First-principles data

Rh$_{2}$CdGa (P4/mmm)
functional: r2SCAN
volume: 14.8 Å³ per atom

KBa2Bi3O9 (P-3m1)
functional: r2SCAN
volume: 16.0 Å³ per atom

BaTeF$_{6}$ (Fdd2)
functional: r²SCAN+rVV10
volume: 15.6 Å³ per atom
experiment: volume = 16.11 Å³/atom (diffraction)

Tl$_{2}$GeO$_{3}$ (Cmc2$_{1}$)
functional: r²SCAN+rVV10
volume: 17.8 Å³ per atom

fcc Ca
functional: revTPSS
volume: 42.0 Å³ per atom
experiment: volume = 43.93 Å³/atom (298 K, diffraction)

Li3Ba2TaN4 (C2/c)
functional: r²SCAN+rVV10
volume: 15.2 Å³ per atom

quadruple perovskite CaCu$_{3}$Ti$_{4}$O$_{12}$
functional: r2SCAN
volume: 10.1 Å³ per atom
experiment: volume = 10.09 Å³/atom (diffraction)

SrNdCoO4 (I4mm)
functional: r²SCAN+U
volume: 12.4 Å³ per atom

ScTi5N6 (C2/m)
functional: r2SCAN
volume: 9.7 Å³ per atom

ZnSiSb2 (I-42d), no spin
functional: r²SCAN+rVV10
volume: 27.1 Å³ per atom

NiRu$_{3}$As$_{6}$P$_{2}$ (P2/m)
functional: r2SCAN
volume: 16.1 Å³ per atom

Ca$_{2}$Sb$_{2}$O$_{7}$ (Imma)
functional: r²SCAN+rVV10
volume: 12.6 Å³ per atom
experiment: Ca2Sb2O7 (Fd-3m): volume = 12.27 Å³/atom (diffraction)